* SnGe4C (I-4m2): PET-OMAD-S (machine-learned potential) E_form 0.45 eV/atom
* CrRu5Al4(101) (P4/mmm), slab thickness = 11.6 Å: v2-sregTM WF 4.07 eV
* SnGe5S3Te3 (P1), Se at the Te position (Se_Te) (site 3 of 3), substitution level 1/12: evGW@r2SCAN (remark: doubtful: the step to a band edge, which was taken from another method's bands, may not hold here) calculated maximum bandgap in the neighbourhood of the Fermi energy 0.249 eV, calculated HOMO-LUMO energy gap ΔEHL 0.249 eV
* ordered MgS0.5Te0.5 (R3m): DFT (PBEsol) calculated maximum bandgap in the neighbourhood of the Fermi energy 1.395 eV, calculated HOMO-LUMO energy gap ΔEHL 1.395 eV
* Bi3InTe6 (Cmc21): HISS calculated Eg 0.78 eV
* FeSi2 (Cmce), Be at the Si position (Be_Si) (site 1 of 2), Be doping level: 6.25%: r2SCAN+rVV10 cell spin magnetic moment 2 Bohr magnetons, largest local spin magnetic moment μ_spin 1.266 Bohr magnetons
* Sn3Ge9Si2 (P1), neutral Ge vacancy defect (v_Ge) (site 8 of 9), 28-atom supercell: r2SCAN meta-GGA calculated HOMO-LUMO energy gap ΔEHL 0.000 eV
* YBiV2O8(100) (I-4m2), slab thickness = 3.6 Å: r2SCAN+rVV10 calculated smallest valence-to-conduction band gap at the same k-point 3.635 eV; vs measured: bulk Bi0.5Y0.5VO4 (alloy, I41/amd): band gap 2.7 eV (diffuse reflectance onset)